Simulation summary

Within LAK, AgNb [P4/mmm] ((001)-plane biaxial strain: +3%, cell clamped out of plane) is found to have a density of electronic states g(E) within roughly 0.2 eV on either side of the Fermi level of 1.004 states/eV per atom and a Fermi velocity averaged over the Fermi surface of 5.015 10⁵ m/s.

Within PBEsol, ZrCoBi [F-43m] is found to have a hole conductivity effective mass (directional harmonic mean) of 1.170 m₀.

Within SevenNet-l3i5 (machine-learned potential), Al2C4Hf3W3 [P3m1] is found to have a K0 of 169 GPa.

Sb2O3 [Pccn] (-0.5% biaxial strain in the (010) plane) was studied in PBEsol, where its longest Sb–neighbour distance in the first coordination sphere equals 2.066 angstrom and its ε⊥ (normal to the (010) plane) equals 0.037 %.

Within WC, C2GePb3 [P3m1] (under biaxial strain of +1.5% in the (0001) plane) is found to have a density of electronic states g(E) within roughly 0.2 eV on either side of the Fermi level of 0.239 states/eV per atom.

CrKSe2 [R-3m] (under biaxial strain of +0.5% in the (0001) plane) was studied in PBE, where its unit-cell edge length a equals 3.879 angstrom, its lattice parameter c equals 22.17 angstrom, its density equals 4.295 g/cm3, its average nearest-neighbor distance ⟨dNN⟩ equals 2.764 angstrom, its min. Se–1NN distance equals 2.595 angstrom and its longest Se–neighbour distance in the first coordination sphere equals 2.595 angstrom. When unstrained CrKSe2 (R-3m) is measured, a = 3.806, c = 22.222 Å (295 K, powder X-ray diffraction).

Within PBE+D3(BJ), Al2B2N3Sb [Pmm2] is found to have a density of electronic states g(E) within roughly 0.2 eV on either side of the Fermi level of 0.120 states/eV per atom.

Within PBEsol, a sheet of FeS (-0.75% uniaxial strain in its plane, at right angles to a shortest lattice vector) is found to have a work function of 4.87 eV.

AgIn4Ni [I422] ((001)-plane biaxial strain: +1%, cell clamped out of plane) was studied in PBE, where its average nearest-neighbor distance ⟨dNN⟩ equals 2.857 angstrom, its min. In–1NN distance equals 2.917 angstrom and its longest In–neighbour distance in the first coordination sphere equals 3.642 angstrom.

ScSnGeSbSe5 [P3m1] (+2% biaxial strain in the (0001) plane, other dimensions held) was studied in r2SCAN (remark: doubtful: it includes the strain energy of another functional's geometry), where its strain-induced change in total energy equals 16.94 meV/atom.

Within PBE, ordered Hg0.5Zn0.5S [P3m1] is found to have a ΔHf of -0.42 eV/atom.

ordered HgS0.5Se0.5 [P3m1] was studied in PBEsol+U, where its calculated electronic band gap equals 0.00 eV.